Simulation summary

K3Sc3TeSe5 [Cm] by GGA-PBEsol -> isotropic aggregate V_P 4.299 km s⁻¹, transverse wave speed c_T in a polycrystalline solid 2.511 km s⁻¹, θ_D from the mean sound velocity 278.9 K
L21 Co2FeSn by r²SCAN -> lowest optical phonon frequency at Γ (imaginary shown as negative) 182.2 cm^-1
half-Heusler TiIrAs by DFT-LDA -> B_0 197 GPa
tetragonal Na4GaBr5 [No. 87] by TASK -> electron effective mass 0.43 m₀
gamma-iron disilicide, biaxially strained by +1.2% in the (001) plane by WC -> V/N 13 Å^3/atom [measured: unstrained FeSi2 (P4/mmm): volume 12.47 Å³/atom (diffraction)]
rhombohedral Ag5Sn [No. 155], at the lattice parameters of Pd5Sn by r²SCAN -> ⟨d_NN⟩ 2.785 Å, average Ag-site bond length (12 nearest neighbors) 2.806 Å
trigonal Mg3Zn5S5Se3 [No. 156] by GAM -> harmonic average of the effective mass of holes over crystal directions 0.460 m₀
monoclinic La3Y3InGa2Ge3 [No. 5], biaxially strained by -1.5% in the (001) plane by GGA-PBEsol -> N(E) within ~0.4 eV of E_F 0.727 states/eV per atom, elastic strain energy 5.494 meV atom⁻¹, average of the two in-plane principal stresses (tension taken as positive) -2.419 GPa